Calculated properties

PBEsol predicts that GeO4Zr (Cmmm, No. 65) (-3% biaxial strain in the (001) plane) (remark: without LO-TO splitting) has a highest zone-center phonon frequency of 839 cm⁻¹. When unstrained GeO4Zr (I41/a) is measured, the highest zone-centre phonon is 802 cm⁻¹ (powder, Raman spectroscopy).